Simulation summary

- NbHfO4 [Cmmm], on the lattice of NbTiO4: DFT (PBE) average nearest-neighbour interatomic distance 2.000 angstrom, avg. NN distance at the Hf site (6 neighbors) 2.027 angstrom
- orthorhombic ZnGeN2 [Pna21], +4.5% biaxial strain in the (001) plane: DFT-LDA atomic volume 11.9 Å3/atom; vs experiment: unstrained ZnGeN2 (Pna21): volume 11.40 Å³/atom (diffraction)